Simulation summary

orthorhombic Ag₆InSn (Pmm2), +0.5% biaxial strain in the (100) plane by r²SCAN → V/N 19.3 Å³ per atom
orthorhombic TiMo (Cmmm) by PBE → electronic DOS in a window of about ±0.2 eV centered on the Fermi energy 1.146 states/eV per atom, mean magnitude of the group velocity on the Fermi surface 4.615 10⁵ m/s
tetragonal NaAg₂SbS₄ (I4̄2m), at 6 GPa by PBE → V/N 20.9 Å³ per atom
Ga2PAs (P3m1), on the lattice of Al2PAs by GW (G0W0@LDA) → calculated electronic band gap 1.18 eV [lab value: unstrained Ga2PAs (alloy, F-43m): band gap = 2.0 eV (300 K)]
trigonal Co₁₀NiCu (P3m1) by PBE (remark: doubtful) → E_form 0.02 eV atom⁻¹
orthorhombic ZrTaC₂ (Pmm2), -2.25% biaxial strain in the (001) plane by SevenNet-l3i5 (machine-learned potential) → total energy per atom referenced to zero strain 20.98 meV atom⁻¹, average in-plane stress (tensile positive) -12.71 GPa
monoclinic NbS₂Cl₂ (C2/m), -0.8% uniaxial strain along [100] by r²SCAN+D3(BJ) (remark: doubtful) → reciprocal of the direction-averaged inverse hole effective mass 2.242 m0
tetragonal PbSiGe₂ (P4̄m2), -0.5% biaxial strain in the (001) plane by PBEsol → V/N 25.7 Å³ per atom
monoclinic Sn₃MoSe₆Te₂ (Pm) by PBEsol (remark: doubtful: it includes the strain energy of another functional's geometry) → E_form -0.22 eV atom⁻¹
rhombohedral VHfCN (R3m) by PET-OMat-S (machine-learned potential) → Hill shear modulus 145.1 GPa, Hill-averaged Young's modulus 364.3 GPa, c11 447.9 GPa, c12 154.6 GPa, c13 147.9 GPa, c33 436.1 GPa
cubic Cs₂PdCuF₆ (Fm3̄m) by PBE+rVV10L+U → electronic DOS in a window of about ±0.2 eV centered on the Fermi energy 0.422 states/eV per atom
Heusler MnPd₂Sb by TPSS → total magnetic moment per atom 1.10 μ_B/atom [lab value: saturation moment per atom = 1.1 μB (powder)]
orthorhombic Ti₂MoCN₂ (Imm2) by PET-MAD-S 1.6 (machine-learned potential) → lowest zone-center optical phonon frequency (negative if imaginary) 107.4 cm-1
orthorhombic ordered Cd₀.₂Zn₀.₈O (Imm2) by MACE-MPA-0 (machine-learned potential) → E_form -1.47 eV atom⁻¹
orthorhombic KLaHf₂O₆ (Amm2), started as Cm by MACE-MPA-0 (machine-learned potential) → E_form -3.45 eV atom⁻¹
Sn2SSe3, sheet by MS2 (remark: doubtful) → EA 4.99 eV
rhombohedral ordered Sc₀.₅Al₀.₅N (R3̄m) by PBE (remark: without LO-TO splitting) → highest phonon wavenumber at q = 0 (without LO–TO splitting) 669 cm-1
monoclinic NaOH, -3% uniaxial strain along [100] by PBE → total energy per atom referenced to zero strain 2.609 meV atom⁻¹, uniaxial normal stress (compression negative) -2.324 GPa
monoclinic TaVO₅ (Pm), at 1.5 GPa by r²SCAN+rVV10 (remark: doubtful) → average electron effective mass 1.42 m0
CrIr3 (Pm-3m) by PBEsol → lowest zone-center optical phonon frequency (negative if imaginary) 125.9 cm-1
rhombohedral Al₂O₃ (R3m), -2% biaxial strain in the (0001) plane by PBE → lowest zone-center optical phonon frequency (negative if imaginary) 207.6 cm-1
trigonal Te (P3121) by PBE → unit cell dimension a 4.490 Å, c-axis lattice parameter 5.949 Å, density ρ 6.121 g/cm3, mean NN distance 2.885 Å [lab value: a = 4.45, c = 5.92 Å (hexagonal), density = 6.24 g/cm³ (hexagonal-rhombohedral, 293 K)]
TiWAl2 (Cmmm) by PBEsol (remark: without LO-TO splitting) → highest phonon wavenumber at q = 0 (without LO–TO splitting) 363 cm-1
orthorhombic In₃AlP₃As (Aem2), +1% uniaxial strain along [010], other dimensions held by PBEsol → calculated smallest direct gap 0.832 eV
tetragonal ordered Cd₀.₂₅Zn₀.₇₅O (P4̄m2) by MACE-MPA-0 (machine-learned potential) → V/N 13.4 Å³ per atom
trigonal ordered Na₁.₅Li₁.₅Sb (P3m1) by PET-MAD-S 1.6 (machine-learned potential) → E_form -0.61 eV atom⁻¹
orthorhombic In₂B₂SbAs₂P (Pmm2) by PBE → electronic DOS in a window of about ±0.2 eV centered on the Fermi energy 0.112 states/eV per atom
rhombohedral H₂ZrMoO₆ (R3̄) by PBE → V/N 9.2 Å³ per atom
rhombohedral Mg₃Zn₄O₇ (R3m), R3m order with 29% unlike pairs by rigid-ion Morse (force field) → c44 29.71 GPa, isotropic Poisson ratio (VRH) 0.385, isotropic aggregate VP 6.404 km/s, polycrystalline shear wave velocity 2.770 km/s, Debye temperature (elastic) 408.7 K
monoclinic CoNiAl₅ (Cm) by PBE → electronic DOS in a window of about ±0.2 eV centered on the Fermi energy 0.516 states/eV per atom
Li2CdZnF6 (R3) by SevenNet-l3i5 (machine-learned potential) → compression modulus 53 GPa
MgZnAl4O8 (F-43m) by SevenNet-0+D3(BJ) (machine-learned potential) → lowest zone-center optical phonon frequency (negative if imaginary) 192.3 cm-1